orthorhombic Ni1 S5 Ta2 (Cmcm, No. 63) was studied in RPBE (remark: it relaxed far from the starting structure), where its average volume per atom equals 26.2 A^3/atom.
Within AM05, chalcopyrite CuAlSe₂ is found to have an average volume per atom of 21.4 A^3/atom. Experimentally, CuAlSe2 (I-42d) has a volume of 21.54 Å³/atom (diffraction).
2H-WSe₂ was studied in rVV10, where its average volume per atom equals 21.5 A^3/atom. In the lab, it shows a volume of 20.26 Å³/atom (diffraction).
Within r2SCAN+D4, magnetoplumbite-type BaFe₁₂O₁₉ is found to have an average volume per atom of 10.7 A^3/atom. As measured, it has a volume of 10.75 Å³/atom (diffraction).